First-principles data

With HSE06+D3, we obtain for BS (P-3m1) a computed band gap of 2.8 eV. Measurements on BS (rhombohedral layered r-BS, R-3m) find a band gap of 3.1 eV (powder, 300 K, UV-visible absorption spectroscopy).
With hybrid DFT (HSE06), we obtain for orthorhombic NaAuSb₂ (Pna2₁, No. 33) a computed band gap of 0.5 eV.
Calculations on trigonal Sr₄Re₆O₁₉ (P-3m1, No. 164) with DFT (r2SCAN) yield a computed band gap of 0.0 eV.
Calculations on scheelite-type BaWO₄ (I4₁/a, No. 88) with r²SCANh yield a computed band gap of 6.2 eV.
With hybrid DFT (HSE06), we obtain for Na2In2Bi2Sb5As (Pm) a computed band gap of 0.3 eV.
With hybrid DFT (HSE06), we obtain for cubic Gd₂W₃O₁₂ (Ia-3d, No. 230) a computed band gap of 6.1 eV.
Calculations on MgAl2Ti3O10 (P-1) with DFT (r2SCAN) yield a computed band gap of 3.1 eV.
With hybrid DFT (HSE06), we obtain for cubic Mg₆GeO₈ (Fm-3m, No. 225) a computed band gap of 6.2 eV.
Calculations on CuGa(CN)4 (P-43m) with hybrid DFT (HSE06) yield a computed band gap of 5.6 eV.
Calculations on monoclinic TlIn₈Pb₂ (C2/m, No. 12) with DFT (r2SCAN) yield a computed band gap of 0.0 eV.
With r²SCAN+rVV10, we obtain for hexagonal HfTaAs₂ (P-6m2, No. 187) a computed band gap of 0.0 eV.
Calculations on ZnNb4S8 (F-43m) with r²SCAN+rVV10 yield a computed band gap of 0.2 eV.
With hybrid DFT (HSE06), we obtain for rhombohedral CsRb₃(SeH)₂I₂ (R3m, No. 160) a computed band gap of 4.2 eV.
Calculations on Mg4BeSi10O25 (Ccc2) with DD-r²SCANH yield a computed band gap of 9.7 eV.
With hybrid DFT (HSE06), we obtain for trigonal Cs₃Li₂ScCl₂F₆ (P-3m1, No. 164) a computed band gap of 6.6 eV.
Calculations on tetragonal PaTa₂B₃O₁₂ (I4₁/amd, No. 141) with hybrid DFT (HSE06) yield a computed band gap of 4.7 eV.